PtRh3Y3LaSbTe3 (Amm2) by HSE06 hybrid DFT → computed energy band gap 0.8 eV
Al2SiS (I-42d) by HSE06 hybrid DFT → computed smallest direct gap 2.14 eV, density 2.19 g/cm³, E_compound − E_competing phases 72 meV/atom
Hf2AgLaN4 (P-3m1) by r2SCAN with the gap of HSE06, with independent particles → extinction coefficient k of the film at 248 nm 1.49, optical constant n of the film at a wavelength of 248 nm 2.72
PbSe4 (P212121) by r2SCAN+rVV10 → compression modulus 18 GPa
Zn5Ga20O2N22 (Imm2) by r2SCAN meta-GGA → compression modulus 122 GPa
ZrNi3Y4O14 (Pmna) by r2SCAN+U → total magnetic moment per atom 0.0 μB/atom
Tl2GeCl6 (Fm-3m), start: r²SCAN by GW (G0W0 from r2SCAN) → computed energy band gap 4.0 eV
GaSiO2N (C2/m), temperature: 300, bands: hse06, carriers: electrons, doping: 19 by r2SCAN's bands fitted to HSE06's (with spin-orbit coupling) → SOC-included HSE06 gap of the input bands 5.07 eV
cubic Mg2Ge by HSE06 hybrid DFT → formation energy -0.3 eV per atom; vs lab value: formation enthalpy = -120 kJ/mol (most negative of the published measurements)
Ru2B (P42/mnm) by r2SCAN meta-GGA → reflectance at a wavelength of 58.4 nm from time-dependent density functional theory 24.4 %, reflectance at a wavelength of 30.4 nm from time-dependent density functional theory 0.99 %, TDDFT absorption depth at 58.4 nm 5.6 nm, TDDFT absorption depth at 30.4 nm 20.0 nm
ZnMoW2V2Ti2 (P4mm) by DFT-LDA → density 10.49 g/cm³, E_compound − E_competing phases 47 meV/atom, DOS at the Fermi level 1.08 per eV per atom
Ta7NdO19 (P1) by HSE06 hybrid DFT (remark: 4f levels left out) → computed energy band gap 3.9 eV
C15 Fe2Zr (Fd-3m) by r2SCAN meta-GGA → largest local moment 2.52 μ_B, saturation magnetization 0.93 T, magnitude of the spin polarization at the Fermi level 10 %, ferromagnetic stabilization energy relative to the lowest competing magnetic order 152 meV per magnetic atom; vs lab value: ordered moment = 2.11 μB (for Fe, leaving out a diffuse negative magnetisation, at 4.2 K, by polarised neutron diffraction, on a single crystal), net moment = 1.05 μB/atom (at 4.2 K)
ordered Zr1.75Ti0.25Ni (Imma) by DFT (PBEsol) → cell volume per atom 17 Å³ per atom
Sr14Ge11N6 (Pmn21) by r2SCAN+rVV10 → cell volume per atom 24 Å³ per atom
ordered Ge0.75Si0.25S2 (P-42m), bands: hse06, direction: fastest, kelvin: 300, field: 100, length: 50, deformation: 0.5 by ensemble Monte Carlo (on r2SCAN's valleys corrected by HSE06, with an input set by hand) (remark: with an input chosen by hand) → μ_e along the field (Monte Carlo) 250 cm²/(V s)
HgMoAs2Se2 (P3m1) by a fit to the RPA's screening (on r2SCAN's bands) → range-separation parameter of the model dielectric function 1.26 Å⁻¹
6H-RuBaO3 (P63/mmc) by r2SCAN meta-GGA → total magnetic moment per atom 0.4 μB/atom; vs lab value: RuBaO3 (3C cubic perovskite, Pm-3m): saturation moment per atom = 0.16 μB
Mn3Sn2S2 (R-3m) by r2SCAN meta-GGA (remark: the magnetic order is undecided) → total magnetic moment per atom 1.5 μB/atom
GaTlTe2 (I4/mcm), (110) facet by r2SCAN meta-GGA → surface energy per unit area 0.2 J/m²
Cs8AlO4 (I4/mcm) by r2SCAN meta-GGA → density 2.76 g/cm³, E_coh 3.00 eV per atom, DOS at the Fermi level 0.285 per eV per atom
GeTe2Se2S6O18F6 (P-1), gap: HSE06, wavelength: 589, thickness: 500 by r2SCAN with independent particles and HSE06's gap, at long wavelengths → static refractive index in the independent-particle approximation 1.82, long-wavelength birefringence in the independent-particle approximation 0.413
Cd3Sb2O8 (C2/c) by r2SCAN meta-GGA → density 6.95 g/cm³, E_compound − E_competing phases 62 meV/atom, E_coh 3.83 eV per atom
Nb3As2Te2 (P-3m1) by anisotropic Eliashberg theory in PBEsol → anisotropic Eliashberg T_c 3.4 K